Task: estimate the PET-OMat-S (machine-learned potential) result for trigonal In₂Al₆As₇Bi (P3m1, trigonal).
Answer: VRH shear modulus G 28.40 GPa, Young's modulus (Voigt–Reuss–Hill average) 73.11 GPa, elastic constant C11 95.67 GPa, elastic constant C12 37.35 GPa, elastic constant C13 34.33 GPa and elastic constant C33 112.1 GPa

Q: What does r²SCAN+D3(BJ) give for WMo3S7Te (P3m1)?
A: The formation energy is -0.91 eV per atom.

Q: What does SevenNet-0 (machine-learned potential) give for orthorhombic Al₂CdZnCu₄Te₈ (Amm2, orthorhombic) ((001)-plane biaxial strain: +1%)?
A: The mean atomic volume is 28.7 A^3/atom.

Q: What does LAK give for Cs2TlScCl6 (P4/mmm)?
A: The density of states within about 0.2 eV of the Fermi energy is 0.173 states/eV per atom.

Task: estimate the PET-MAD-S 1.6 (machine-learned potential) result for orthorhombic Ru₄HfGe₃ (Pmmm, orthorhombic).
Answer: mean atomic volume 14.5 A^3/atom

When HgSe (F-43m) is measured, the volume is 28.15 Å³/atom (diffraction).
Q: What does r2SCAN meta-GGA give for hexagonal mercury selenide (P6₃/mmc, hexagonal)?
A: The mean atomic volume is 29.3 A^3/atom.

Q: What does GLLB-SC give for GaAlPAs (Pmm2) (+1.5% biaxial strain in the (100) plane)?
A: The theoretical minimum direct band gap is 2.108 eV.

Q: What does GGA-PBEsol give for tetragonal AgKC₂ (P4₂/mmc, tetragonal)?
A: The volumetric mass density is 2.963 g/cm^3, the nearest-neighbor distance averaged over all atoms is 1.919 Å, the unit-cell parameter a is 5.200 Å, the lattice parameter c is 7.088 Å and the average K-site bond length (8 nearest neighbors) is 3.208 Å.